compound  symmetry  system  method  remark  result  experiment
C5N4  R3c  +3% biaxial strain in the (11-20) plane, other dimensions held  HSE06+D3  -  calculated Eg (direct) 7.744 eV; 50th-percentile optical transition energy 10.38 eV; strain energy per atom 0.520 meV atom⁻¹; average in-plane normal stress (+ tensile, − compressive) 0.437 GPa  -
Ga2InBP4  R3m  -  PET-OMat-S (machine-learned potential)  -  ΔEf -0.12 eV per atom  -
copper silver sulfide (AgCuS)  Cmcm  -1% biaxial strain in the (001) plane  SevenNet-0 (machine-learned potential)  -  volume per atom 19.1 Å^3/atom  unstrained AgCuS (Cmcm): volume = 18.00 Å³/atom (diffraction)
MnCa2Cl6  R-3  -  r2SCAN+rVV10  -  Hill shear modulus 10.93 GPa; Hill Young's modulus EH 27.71 GPa; elastic constant C11 55.94 GPa; elastic constant C12 15.75 GPa; elastic constant C13 9.35 GPa; elastic constant C33 20.74 GPa  -
WMgN2  P63/mmc  +1% biaxial strain in the (0001) plane  mBJ  -  calculated energy gap 1.10 eV  -
GaMoHf4  P4/mcc  -  SevenNet-0 (machine-learned potential)  -  volume per atom 20.7 Å^3/atom  -
Ga4Se3S2  C2/m  -  PET-OMat-S (machine-learned potential)  -  lowest ω_opt(Γ) (< 0 if imaginary) 25.30 cm⁻¹  -
ZrCrN2  C2/m  spins up-up-down  HSE06  -  largest on-site spin moment 2.583 μ_B  -
C26H26S2  P-1  at 3 GPa  HSE06+D3(BJ)  doubtful: the cell isn't fully relaxed  volume per atom 7.8 Å^3/atom  C26H26S2 (P-1) at ambient pressure: volume = 9.44 Å³/atom (120 K, diffraction)
Ga5BP4Sb2  P3m1  -  PET-OMAD-S (machine-learned potential)  -  B0 71 GPa  -
AlGa3Se3S  P3m1  +1.5% biaxial strain in the (0001) plane, other dimensions held  r2SCAN+D3(BJ)  -  strain energy per atom 4.133 meV atom⁻¹; average in-plane normal stress (+ tensile, − compressive) 1.935 GPa  -
RhNiCuAl  Pmmm  -  PBEsol  -  volume per atom 12.1 Å^3/atom  -
AlAsSiS  P3m1  +0.5% biaxial strain in the (0001) plane  PET-OMAD-S+D3(BJ) (machine-learned potential)  doubtful: it relaxed to a cell whose proportions differ from the given one's by over 8%  strain energy per atom 0.399 meV atom⁻¹; average in-plane normal stress (+ tensile, − compressive) 0.650 GPa  -
CdYbLi  P-6m2  -1.5% uniaxial strain along [11-20]  SevenNet-l3i5 (machine-learned potential)  -  volume per atom 25.9 Å^3/atom  -
Pt5Co4  I4/mmm  -  PBEsol  -  lattice parameter a 8.040 Å; unit-cell edge length c 3.673 Å; crystal density 16.94 g/cc; mean nearest-neighbour (NN) spacing 2.585 Å  -
RuTi6TeSe  P-6  -  PBEsol  -  ΔEf -0.58 eV per atom  -
Mo8Nb  I4/mmm  -  PBEsol  -  elastic constant C33 481.4 GPa; elastic constant C44 101.0 GPa; Poisson's ratio from the Hill-averaged bulk and shear moduli 0.304; polycrystalline longitudinal sound velocity 6.499 km s⁻¹; transverse wave speed cT in a polycrystalline solid 3.449 km s⁻¹; θD from elastic constants 459.9 K  -
SnPt6Co  P4/mmm  -  LDA  -  density of states within about 0.2 eV of the Fermi energy 1.280 states/eV per atom; spin polarization near EF -40.06 %; largest on-site spin moment 2.081 μ_B  -
Na2MnSnTe4  P-4  -  TASK  -  electron effective mass 1.25 m_0  -
VZr5C6  C2/m  -  OFR2  doubtful: it includes the strain energy of another functional's geometry  ΔEf -0.91 eV per atom  -
Cd2CaCs2S4  C2/m  -  HSE06  -  ΔEf -1.30 eV per atom  -
Pb3ZnSTe3  R3m  -  PET-OMat-S (machine-learned potential)  -  ΔEf -0.33 eV per atom  -
TlZnAgPd  F-43m  -  r2SCAN  -  elastic constant C44 11.28 GPa; Poisson's ratio from the Hill-averaged bulk and shear moduli 0.477  -
Ru3V5  P4/mmm  -  r2SCAN  -  calculated energy gap 0.00 eV  -